In the lab, unstrained Ge3N4 (P63/m) shows a = 8.038, c = 3.074 Å (powder). In the lab, unstrained Ge3N4 (rhombohedral, R-3) shows a density of 5.25 g/cm³ (pycnometry).
Task: estimate the DFT-PBEsol result for beta-germanium(IV) nitride in P63/m (biaxially strained by +2% in the (0001) plane).
Answer: lattice parameter along the a axis 8.218 Å, c lattice constant 3.059 Å, ρ_calc 5.085 g cm⁻³, mean nearest-neighbour distance 1.851 Å, minimum first-shell distance around N 1.849 Å and maximum first-shell N–neighbour separation r_max 1.875 Å

Q: What does DFT-PBEsol give for Ti3W2Al11 in P4mm?
A: The atomic volume is 15.2 A^3/atom.